Calculated properties

| Formula | Space group | System | Method | Cell volume per atom [A^3/atom] | measured |
|---|---|---|---|---|---|
| In5N2P3 | #44 | under uniaxial strain of -0.75% in the [100] direction | DFT-PBEsol | 20.8 | - |
| tin dioxide | #152 | - | MACE-MPA-0 (machine-learned potential) | 19.4 | SnO2 (P42/mnm): volume 11.91 Å³/atom (diffraction) |
| SnPbSe2 (tin lead selenide) | #31 | - | rev-vdW-DF2 | 28.3 | - |
| In2O2Te | #139 | - | DFT-PBEsol | 17.4 | - |